DFT results

| Crystal | Space group | Case | Theory | V/N [A^3/atom] | expt. |
|---|---|---|---|---|---|
| AlGe | Pmma | - | DFT (r2SCAN) | 19 | - |
| Al2Te3 | C2/m, #12 | no spin | r2SCAN+rVV10 | 33 | - |
| Ca2CoFe2N3 | Cc, #9 | - | DFT (r2SCAN) | 14 | - |
| Mn16Nb7Sn8Ta | F-43m, #216 | - | DFT (r2SCAN) | 17 | - |
| B3Be21Fe4 | R-3m, #166 | - | DFT (r2SCAN) | 8 | - |
| Lu2O6Ru | P2/c, #13 | - | DFT (r2SCAN) | 12 | - |
| Ga7Ge2 | C2/m, #12 | - | DFT (r2SCAN) | 20 | - |
| Cl2CsLi | P4/nmm, #129 | - | r2SCAN0 | 28 | - |
| CaHf5Pd | I4/mmm, #139 | - | DFT (r2SCAN) | 24 | - |
| CaNa7Te16Ti8 | P-3m1, #164 | - | DFT (r2SCAN) | 27 | - |
| HfMoO5 | P41212 | - | r2SCAN+rVV10 | 16 | - |
| Al2CaO4 | P2_1/m, #11 | - | DFT (r2SCAN) | 10 | Al2CaO4 (P21/c): volume 12.73 Å³/atom (diffraction) |